PBE gives ordered Mo₀.₅W₀.₅Si₂ [P4/mmm] (1/1 SL) a volume per atom of 14 Å^3/atom.
PET-OMat-S (machine-learned potential) predicts that CoNiSi₂Ge₂ [P4mm] (1/1 SL) has a volume per atom of 14 Å^3/atom.
PET-OMat-S (machine-learned potential) gives TiWV₂O₈ [P2] (1/1 SL) a volume per atom of 11 Å^3/atom.
PBE gives Na₂TaNbO₆ [R3] a volume per atom of 12 Å^3/atom.
GFN1-xTB (tight binding) predicts that In2GaAlP4 [Cm] has a volume per atom of 24 Å^3/atom.
PBE gives MgCdGe₂As₄ [I4̄] (1/1 SL) a volume per atom of 26 Å^3/atom.
revPBE gives TiNbCuRuAl₄ [Pmm2] (1/1 SL) a volume per atom of 15 Å^3/atom.
Tersoff (force field) predicts that ordered Si₀.₅Ge₀.₅ [Pmma] (2/2 SL) has a volume per atom of 21 Å^3/atom.
LDA predicts that RbSnBr₃ [Pm3̄m] has a volume per atom of 37 Å^3/atom.
PBE gives NiPdAgSn [P4/nmm] (1 + 1 superlattice) a volume per atom of 16 Å^3/atom.
PBE gives TiAu [P-6m2] (3 + 3 superlattice) a volume per atom of 18 Å^3/atom. Experiment gives TiAu (Pm-3m) a volume of 17.23 Å³/atom (diffraction).
PET-OMAD-S (machine-learned potential) predicts that hcp Al [P63/mmc] has a volume per atom of 16 Å^3/atom. In experiments on Al (Fm-3m), the volume is 16.60 Å³/atom (diffraction).